| Formula | Symmetry | Theory | Mean atomic volume [A^3/atom] | experiment |
|---|---|---|---|---|
| CdInSbTe | Pmm2 | r2SCAN+rVV10 | 34.9 | - |
| NiCo8Rh15S32 | R-3m | r2SCAN | 16.8 | - |
| Ra19In9N9 | C2/m | r2SCAN+rVV10 | 33.0 | - |
| V4BC2 | Cmcm | r2SCAN | 9.8 | - |
| SrNi4O8 | R-3m | r2SCANh | 12.6 | - |
| tetragonal Sr2CaWO6 | - | r2SCAN+rVV10 | 13.7 | Sr2CaWO6 (P21/c): volume = 13.84 Å³/atom (293 K, diffraction) |
| Y31MoAg32 | Im-3m | r2SCAN | 23.6 | - |
| CsLi2P | Pmmn | r2SCAN | 25.2 | - |
| Li2SrGeS4 | I-42m | r2SCAN | 21.1 | volume = 20.73 Å³/atom (293 K, diffraction) |
| Mn3CrS6 | R-3 | r2SCAN | 18.2 | - |
| Zn2In2O5 | R3m | HSE06 | 12.9 | - |
| SrTbF5 | P2_1/c | r2SCAN | 14.1 | - |
| chalcopyrite LiInSe2 | I-42d | r2SCAN+rVV10 | 25.8 | - |
| ZnSnSb2 | I-42d | r2SCAN | 31.5 | - |
| Ca3Mg | P4/mmm | r2SCAN | 37.4 | - |
| AcH2I | P-3m1 | r2SCAN+rVV10 | 23.0 | - |
| Ag24RhP7Te32 | P1 | r2SCAN+rVV10 | 28.8 | - |
| Zn16PO15 | Cm | B3LYP | 12.7 | - |
| Mn13Si3 | P4mm | r2SCAN | 12.5 | - |
| TbPdAs | Pnma | r2SCAN | 19.3 | - |
| InGaSb2 | I-42d | r2SCAN+rVV10 | 31.4 | - |
| CdAlBiTe | Pmm2 | r2SCAN | 33.7 | - |
| Pd3Te8 | R-3 | r2SCAN+rVV10 | 25.2 | - |
| Sr5Mo2N7 | P-1 | r2SCAN | 17.9 | volume = 17.53 Å³/atom (diffraction) |